DFT results

[GFN1-xTB (tight binding)] In3Ga2P5 [R3m], -1.5% biaxial strain in the (0001) plane: energy relative to the unstrained cell = 4.676 meV/atom, mean in-plane stress, positive in tension = -2.061 GPa
[r²SCAN] GeBiSbTe4, sheet: theoretical band gap = 0.6 eV
[GFN1-xTB (tight binding)] indium mononitride [F-43m, cubic], -2.4% equibiaxial strain in (001): volume = 17 Å³/atom; vs expt.: unstrained InN (P63mc): volume = 15.39 Å³/atom (diffraction)
[GGA-PBEsol] AgInO [Cmme, orthorhombic], P = 6 GPa: volume = 16 Å³/atom
[r²SCAN] SnCSi2O8 [C2, monoclinic] (remark: doubtful): hole mass (harmonic mean over directions) = 3.402 m_e
[GGA-PBEsol] AlGa2In2As5 [F222, orthorhombic], Imm2-type order, 0% pairs of dissimilar atoms: theoretical band gap = 0.2 eV
[GGA-PBEsol] FeSe, sheet, -1.6% biaxial strain in its plane (remark: doubtful): work function = 4.3 eV
[PET-MAD-S 1.6 (machine-learned potential)] Li2CdPb [Fm-3m]: lowest optical phonon at the zone centre (negative if imaginary) = 64.46 cm⁻¹
[LDA] Zn2SeTe [P3m1]: hole mass (harmonic mean over directions) = 0.206 m_e, shear modulus (Hill average) = 27.93 GPa, Young's modulus (Hill average) = 72.87 GPa, elastic constant C11 = 101.5 GPa, elastic constant C12 = 45.94 GPa
[PET-MAD-S 1.6 (machine-learned potential)] K4AsF [R-3m, rhombohedral]: formation energy = -1.2 eV/atom
[SCAN] VTiS4 [P-3m1, trigonal]: density of states within about 0.2 eV of the Fermi level = 0.230 states/eV per atom, spin polarisation near the Fermi level = 41.05 %, largest spin moment on one atom = 1.137 μB
[r²SCAN] Ru3NbTaTi [Amm2, orthorhombic], -1.2% equibiaxial strain in (010): density of states within about 0.2 eV of the Fermi level = 0.743 states/eV per atom, energy relative to the unstrained cell = 5.701 meV/atom, mean in-plane stress, positive in tension = -4.640 GPa
[GGA-PBE] NdFeSi [P4/nmm], -4.5% biaxial strain in the (001) plane, other dimensions held (remark: doubtful): density of states within about 0.2 eV of the Fermi level = 1.900 states/eV per atom, spin polarisation near the Fermi level = 58.70 %, largest spin moment on one atom = 3.004 μB, energy relative to the unstrained cell = 59.14 meV/atom, mean in-plane stress, positive in tension = -11.06 GPa
[PET-MAD-S 1.6 (machine-learned potential)] PX-phase lead titanium oxide, (001) biaxial strain, ε_∥ = +2.25%, ε_⊥ = 0: energy relative to the unstrained cell = 5.052 meV/atom, mean in-plane stress, positive in tension = 2.266 GPa
[SevenNet-l3i5+D3(BJ) (machine-learned potential)] PtTiS2Se2 [Pm, monoclinic]: formation energy = -0.8 eV/atom
[GGA-PBEsol] Ni5Pt4Fe2Mn [Pmm2, orthorhombic]: formation energy = -0.2 eV/atom
[MACE-MPA-0 (machine-learned potential)] ZnCdSSe [P3m1, trigonal], +3% equibiaxial strain in (11-20): volume = 26 Å³/atom
[GGA-PBE] Pt2Ni2GeSi3 [Pm, monoclinic], cell parameters taken from Ir2Pt2GeSi3: density of states within about 0.2 eV of the Fermi level = 0.312 states/eV per atom
[AM05] TiAlLuO5 [Amm2, orthorhombic], P = 6 GPa: volume = 12 Å³/atom
[GGA-PBEsol] dimagnesium titanate [Fd-3m, cubic], cell parameters taken from Mg2SiO4: hole mass (harmonic mean over directions) = 1.832 m_e
[GFN1-xTB (tight binding)] AlGa2P3 [I-4m2, tetragonal], +1% uniaxial strain parallel to [100]: energy relative to the unstrained cell = 0.677 meV/atom, uniaxial stress, positive in tension = 0.984 GPa
[PET-OMat-S+D3(BJ) (machine-learned potential)] In2Ga4AlN7 [Imm2]: volume = 12 Å³/atom
[LDA] BiAl2Ni4Sb [Pm, monoclinic], +1% uniaxial strain parallel to [001]: density of states within about 0.2 eV of the Fermi level = 0.415 states/eV per atom, energy relative to the unstrained cell = 0.534 meV/atom, uniaxial stress, positive in tension = 1.043 GPa
[GGA-PBE] Mg [Im-3m]: density = 1.770 g/cm³, lattice constant a = 3.572 Å; vs expt.: Mg (hex, P63/mmc): density = 1.74 g/cm³